formula	space group	case	functional	remark	result	lab value
KTi2TaO6	P4mm	at 10 GPa	DFT-r2SCAN	not the ground state	magnetic moment per atom 0.17 μB per atom	-
SnGeSiS6	Cc	at 2 GPa	DFT-PBE	-	calculated E_g^dir 1.834 eV	-
arsenopyrite-type RuSbS	-	-	HSE06@PBE	-	calculated bandgap energy 1.59 eV	-
Hf2ZrTiSe8	I-42m	-	SevenNet-0 (machine-learned potential)	without LO-TO splitting	highest optical phonon frequency at Γ 236 1/cm	-
In2PCl	P-6m2	-	rev-vdW-DF2	-	formation energy per atom -0.26 eV atom⁻¹	-
TaZr3Si2Ge2	Pm, #6	-	PET-MAD-S 1.6 (machine-learned potential)	-	volume 17.5 A^3/atom	-
Na2MnFeF6	C2/m, #12	-	DFT-PBE	not the ground state	magnetic moment per atom 0.90 μB per atom	-
λ-MnO2	-	spins ferromagnetic	DFT-PBEsol	-	magnetic moment per atom 1.00 μB per atom	-
CuCr2Se4	Fd-3m, #227	-	DFT-PBE	-	magnetic moment per atom 0.74 μB per atom	saturation moment per atom 0.7157 μB (single crystal, magnetization)
ordered Sn0.25Ge0.75Se	Pm, #6	+1% uniaxial strain along [100]	GW (G0W0 from PBEsol)	-	calculated bandgap energy 0.90 eV	-
MnCoPt2	Pmmm, #47	-3.6% uniaxial strain along [100]	PET-OMat-S (machine-learned potential)	-	volume 12.9 A^3/atom	-
SnTiS4	P-4m2	-	DFT-PBEsol	-	calculated density 4.150 g/cm^3; mean NN distance 2.439 Å; lattice parameter a 4.224 Å; c 6.613 Å; average distance from the Sn site to its 4 nearest neighbors 2.511 Å	-
MnTiO3	R3c	+3% biaxial strain in the (0001) plane	DFT (LDA)	-	calculated E_g^dir 1.300 eV	-
AlIn2GaN4	Cm, #8	+0.75% shear strain between [010] and [100]	PBE0@PBE	-	calculated bandgap energy 2.33 eV	-
ordered Sn0.25Ge0.75	P-4m2, #115	+1% biaxial strain in the (110) plane	DFT-PBEsol	-	volume 26.0 A^3/atom	-
Se	P3121, #152	-2.25% biaxial strain in the (0001) plane	PBE+D3	-	strain-induced change in total energy 3.327 meV/atom; direction-averaged in-plane stress σ_ip (positive for tension) -0.663 GPa	-
CdSnSi2O6	C2/c, #15	-2.4% biaxial strain in the (001) plane	DFT-PBEsol	-	orientationally averaged effective hole mass (harmonic average) 1.192 mₑ; strain-induced change in total energy 9.172 meV/atom; direction-averaged in-plane stress σ_ip (positive for tension) -4.644 GPa	-
PtNiCu2Al4	Pmmm	-	DFT-PBE	-	lattice parameter a 3.005 Å; b 5.935 Å; c 6.033 Å; calculated density 7.544 g/cm^3; mean NN distance 2.572 Å	-
layered hexagonal AlN	-	started as P63/mmc	DFT-PBEsol	doubtful	wavenumber of the lowest-lying optical phonon at the Brillouin zone centre (negative if imaginary) 271.0 1/cm	-
Ca3ZrSn2O9	Cmmm	on the lattice of Pb3ZrSn2O9	DFT-PBEsol	-	calculated E_g^dir 2.537 eV	-
Hf3Nb3Al6C10	P-3m1, #164	-	DFT-r2SCAN	-	mean density of states in a window of roughly ±0.4 eV centred on E_F 0.189 states/eV per atom	-
RuCoInAl	P4mm, #99	-	DFT-PBE	-	mean density of states in a window of roughly ±0.2 eV centred on E_F 0.734 states/eV per atom; average v_F 2.960 10⁵ m/s	-
YTiGe	P4/nmm, #129	+2.4% biaxial strain in the (001) plane	DFT-PBEsol	-	strain perpendicular to the (001) plane -1.540 %	-
h-BN	P63/mmc	+1.6% uniaxial strain along [11-20]	GW (G0W0 from PBE)	-	calculated E_g^dir 4.837 eV	BN (hexagonal (layered), P63/mmc): smallest direct gap 6.42 eV (film, 300 K, photocurrent excitation spectroscopy)
Cu2NF	P-4m2	-	revPBE	-	volume 12.5 A^3/atom	-
TaNbO5	I4mm, #107	-	DFT-r2SCAN	doubtful: it includes the strain energy of another functional's geometry	formation energy per atom -2.76 eV atom⁻¹	-
Zr2Mn12GaSn11	P-6m2, #187	-	DFT-PBE	-	maximum local spin moment 2.360 Bohr magnetons	-
Si	-	-	MS2	-	calculated bandgap energy 1.06 eV	band gap 1.11 eV (298 K)
epsilon-GaTe	-	-	HSE06@PBE	-	calculated bandgap energy 0.69 eV	GaTe (monoclinic, C2/m): band gap 1.7 eV
BaSrHf2O6	P4/mmm, #123	+1.6% biaxial strain in the (001) plane, other dimensions held	DFT-PBE	-	strain-induced change in total energy 8.631 meV/atom; direction-averaged in-plane stress σ_ip (positive for tension) 5.873 GPa	-
In4Sn3Pb	I-42m, #121	-	PBE+D3	-	mean density of states in a window of roughly ±0.2 eV centred on E_F 0.523 states/eV per atom	-
ilmenite-type MnGeO3	R-3, #148	+2% uniaxial strain along [0001]	DFT-PBE	-	maximum local spin moment 4.762 Bohr magnetons	unstrained MnGeO3 (R-3): ordered moment 4.6 μB (for Mn, 4.2 K, time-of-flight neutron powder diffraction)